Simulation summary

At the PBEsol level, Ca3Ru2O7 (bilayer calcium ruthenate) [I4/mmm] (remark: doubtful) shows a largest local magnetic moment (spin contribution) of 1.246 μ_B. In the lab, Ca3Ru2O7 (orthorhombic bilayer Ruddlesden-Popper, Cmc21) shows an ordered moment of 1.95 μB (single crystal, for Ru, vibrating sample magnetometry).
At the PBE+U level, Fe2AsO5 [C2/c] shows a largest local magnetic moment (spin contribution) of 4.280 μ_B.